When Ge5Si3 (No. 156) (uniaxial strain ε = -2.4% along [0001]) is calculated with GFN1-xTB (tight binding) (remark: doubtful: the gap is so narrow that the bands may be crossed or inverted), the computed band gap is 0.06 eV. When Mg0.5Zn0.5O (alloy) is measured, the band gap is 4.5 eV (film). When magnesium zinc oxide (MgZnO2) (No. 166) (uniaxial strain ε = -1% along [11-20]) is calculated with DFT (PBEsol), the computed band gap is 2.18 eV. As measured, CrSBr (FeOCl-type layered, Pmmn) has a band gap of 1.54 eV (scanning tunnelling spectroscopy). When CrSBr (No. 59) (NM calculation) is calculated with HSE06 hybrid DFT, the computed band gap is 0.00 eV. We ran HSE03 on a sheet of HfTiS2Se2 (-1.6% biaxial strain in its plane) and found that its computed band gap is 0.52 eV. When Fe2CoNi2 (I4mm) is calculated with DFT-LDA, the computed band gap is 0.00 eV. We ran PBEsol0 on AgCuIn2Se2S2 (No. 81) (under biaxial strain of +0.8% in the (100) plane) and found that its computed band gap is 1.57 eV. When HfSi2N4 (No. 6) (keeping the GeSi2N4 lattice) is calculated with HSE06@PBE, the computed band gap is 3.50 eV. In the lab, TiO2 (Pbcn) shows a band gap of 3.18 eV (powder, nanostructure, valence-loss EELS and UV-VIS diffuse reflectance). We ran r2SCAN0 on TiO2-II and found that its computed band gap is 5.10 eV. As measured, GeO2 (P42/mnm) has a band gap of 4.6 eV (rutile, single crystal, spectroscopic ellipsometry). We ran r2SCAN meta-GGA on rutile GeO2 (P42/mnm) and found that its computed band gap is 2.28 eV. We ran DFT (PBEsol) on Ti3W3SiGe2 (No. 189) and found that its computed band gap is 0.00 eV. When GeSiO4 (P21) is calculated with DFT-LDA, the computed band gap is 3.87 eV. As measured, CdZn3O4 (alloy, P63mc) has a band gap of 2.46 eV (film, near-band-edge luminescence). We ran DFT (PBE) on cadmium zinc oxide (CdZn3O4) (No. 38) (under biaxial strain of +3% in the (001) plane) and found that its computed band gap is 0.19 eV. We ran r2SCAN meta-GGA on sodium lanthanum zirconium oxide (NaLaZr2O6) (No. 121) and found that its computed band gap is 4.23 eV. When an isolated sheet of WTaSTe3 is calculated with DFT (PBE), the computed band gap is 0.00 eV. As measured, ZrS2 (phase not stated) has a band gap of 1.68 eV (indirect). We ran DFT (PBE) on zirconium sulfide (ZrS2) (No. 137) and found that its computed band gap is 0.82 eV. We ran HSE06 hybrid DFT on aluminum indium gallium oxide (AlInGa2O6) (No. 146) and found that its computed band gap is 4.40 eV. When Al2PAs (No. 160) is calculated with HSE06 hybrid DFT, the computed band gap is 2.15 eV. We ran r2SCAN meta-GGA on Mn2NBr (R-3m) (remark: not the ground state) and found that its computed band gap is 0.00 eV. We ran HSE06@PBE on tin zinc oxide (Sn7ZnO8) (No. 25) (-1.5% (001) biaxial strain, out-of-plane dimension fixed) and found that its computed band gap is 0.99 eV. Measurements on GaAl3O6 (alloy, R-3c) find a band gap of 7.88 eV (film, XPS energy-loss onset). We ran HSE06@PBE on GaAl3O6 (R3) (+0.8% biaxial strain in the (0001) plane) and found that its computed band gap is 6.09 eV. When hafnium zirconium oxide (HfZrO4) (No. 65) is calculated with WC, the computed band gap is 3.54 eV. When CdZn2Se3 (P3m1) is calculated with HSE06@PBE (remark: doubtful: differences from other cells or methods may come from unequal k-meshes, smearings or other settings), the computed band gap is 1.54 eV. When zirconium titanium tantalum nitride (ZrTi3TaN5) (No. 107) is calculated with DFT (PBE), the computed band gap is 0.00 eV. We ran GW (G0W0 from PBE) on yttrium scandium gallium nitride (YScGaN3) (No. 44) and found that its computed band gap is 1.77 eV. When KSrNbSbO6 (No. 216) is calculated with revTPSS, the computed band gap is 0.00 eV. When TaNbW2Mo2 intermetallic (No. 38) (uniaxial strain ε = +2% along [010]) is calculated with DFT (PBEsol), the computed band gap is 0.00 eV. We ran HSE06@PBE on SeO2 (No. 26) (+2% (001) biaxial strain, out-of-plane dimension fixed) (remark: doubtful: the step to a band edge, which was taken from another method's bands, may not hold here) and found that its computed band gap is 4.82 eV. When Ba2Zr2Se3Te3 (No. 38) is calculated with DFT (PBE), the computed band gap is 0.00 eV. We ran DFT (PBE) on GaAlBi2 (R3m) and found that its computed band gap is 0.00 eV. When V3Mn3Sn2 intermetallic (No. 187) (+1.6% (0001) biaxial strain, out-of-plane dimension fixed) is calculated with SCAN (remark: doubtful), the computed band gap is 0.00 eV. We ran DFT-LDA on Hf2TiS3Se3 (No. 8) (under biaxial strain of -0.75% in the (001) plane) and found that its computed band gap is 0.00 eV. When GaAlSb2 (Cm) (+1% biaxial strain in the (001) plane) is calculated with DFT (PBE), the computed band gap is 0.00 eV.